Task: estimate the r2SCAN result for Ag15Al4Sn [P4/mmm].
Answer: L* 91, CIELAB red-green coordinate a* -2, b* value 13 and chroma in the CIE L*a*b* colour space 13

Task: estimate the r2SCAN result for Sc4CSb2N [P-3m1].
Answer: Sb 5p orbital occupancy per atom 3.6, DOS-weighted average of E − EF over occupied Sb 5p states -3.43 eV, N 2p orbital occupancy per atom 4.2 and DOS-weighted average of E − EF over occupied N 2p states -4.35 eV

Q: What does r2SCAN+U give for NaCoRhF6 [P312]?
A: The me* (DOS) is 10 m0, the Nc at 300 K is 8e+20 per cm³, the energy offset of the next same-spin conduction band is 0.05 eV, the energy separation to the opposite-spin conduction band minimum is 0.00 eV, the hole effective mass is 16 m0 and the hole DOS effective mass is 14 m0.

Q: What does HSE06 give for cadmium sulphite [P21/c]?
A: The theoretical Eg^dir is 5.23 eV and the theoretical Eg^SOC is 4.93 eV.

Q: What does HSE06 give for X2-yttrium monosilicate [C2/c]?
A: The theoretical bandgap energy is 6.51 eV.
Experimentally, Y2SiO5 (C2/c) has an optical gap of 6.69 eV (8 K).

Q: What does r2SCAN give for BaTeO4 [Pbcn]?
A: The theoretical bandgap energy is 3.10 eV.

Q: What does r2SCAN with spin–orbit coupling give for beta-lanthanum disulphide?
A: The Eg (r2SCAN+SOC) is 0.92 eV.

Q: What does r2SCAN give for AuInZrS3 [Cmcm]?
A: The formation energy per atom is -1.04 eV per atom.